Computed values

naquite (FeSi), +1.6% uniaxial strain along [111] by SevenNet-0 (machine-learned potential) (remark: without LO-TO splitting) → top optical phonon 399 cm-1; vs experimental value: unstrained FeSi (cubic, P213): highest zone-centre phonon = 466 cm⁻¹ (single crystal, 20 K, infrared reflectivity with Kramers-Kronig analysis)
tetragonal ZrOS (No. 129), -3.6% biaxial strain in the (110) plane by DFT-r2SCAN → hole mass (harmonic mean over directions) 0.509 m_e, energy relative to the unstrained cell 42.54 meV/atom, mean in-plane stress, positive in tension -14.52 GPa